r2SCAN meta-GGA predicts that Ta2NbC3 in No. 164 has a compression modulus of 329 GPa. PET-OMat-S (machine-learned potential) predicts that CaC2-I in I4/mmm (+3% uniaxial strain along [110], other dimensions held) has an energy relative to the unstrained structure of 3.836 meV atom⁻¹ and a uniaxial tensile stress (negative in compression) of 2.455 GPa. DFT (PBE) gives 2H-carborundum in No. 186 (under an applied pressure of 3 GPa) a theoretical lowest direct bandgap of 3.969 eV. When SiC (cubic, F-43m) at ambient pressure is measured, the smallest direct gap is 6.0 eV (300 K). DFT (PBE) predicts that zinc-blende cadmium(II) telluride has a harmonic average of the effective mass of holes over crystal directions of 0.154 m_e. When it is measured, the hole mass is 0.72 mₑ (of the heavy hole). PBE+D3 gives c-boron monophosphide (under an applied pressure of 10 GPa) a harmonic average of the effective mass of holes over crystal directions of 0.286 m_e. r2SCAN meta-GGA gives ZnO in F-43m (-3% biaxial strain in the (111) plane) a theoretical lowest direct bandgap of 1.123 eV. In the lab, unstrained ZnO (zinc blende, F-43m) shows a band gap of 3.27 eV. vdW-DF-cx gives InRhLi2 in No. 216 a volume of 15.6 A^3/atom. DFT-LDA predicts that HfSiC2 in No. 156 has a volume of 12.7 A^3/atom. DFT (PBEsol) gives TiLiO2 in No. 141 (in the unit cell of LiInO2) a net spin moment of 0.24 μ_B/atom. DFT (PBEsol) gives ordered AlP0.5Sb0.5 in No. 156 (-3% (0001) biaxial strain) an energy relative to the unstrained structure of 20.95 meV atom⁻¹ and a mean in-plane stress (negative in compression) of -4.699 GPa. r2SCAN meta-GGA predicts that HfTiCP in No. 156 has a DOS near E_F (about ±0.2 eV) of 0.548 states/eV per atom, a Fermi velocity averaged over the Fermi surface of 3.060 10⁵ m/s, a Drude plasma energy ħω_p averaged over directions of 3.478 eV, a basal-plane Drude plasma energy ħω_p of 3.626 eV, a c-axis Drude plasma frequency of 3.159 eV and a directionally averaged resistivity–mean free path product of 13.90 10⁻¹⁶ Ω m². DFT-LDA gives GaSc2N3 in No. 139 (in the unit cell of Sc2AlN3) a theoretical E_gap of 0.19 eV. MS2 predicts that CsCl-type MoTa has a volume of 16.4 A^3/atom. r2SCAN meta-GGA predicts that WSiN2 in No. 156 has a density of 9.592 g cm⁻³, a nearest-neighbor distance averaged over all atoms of 1.816 angstrom, a lattice parameter a of 2.877 angstrom, a unit-cell parameter c of 5.793 angstrom and an average distance from the Si site to its 4 nearest neighbors of 1.741 angstrom. DFT (PBEsol) gives InBP2 in No. 160 a DOS near E_F (about ±0.2 eV) of 0.100 states/eV per atom, a shear modulus (VRH average) of 42.70 GPa, a Young's modulus E in the Hill approximation of 110.0 GPa, a stiffness matrix element C11 of 119.8 GPa, a stiffness matrix element C12 of 48.21 GPa and a stiffness matrix element C13 of 60.47 GPa. DFT (PBE) gives hcp Ag in P63/mmc a lowest Γ-point phonon frequency excluding acoustic modes (imaginary reported as negative) of 64.01 cm^-1.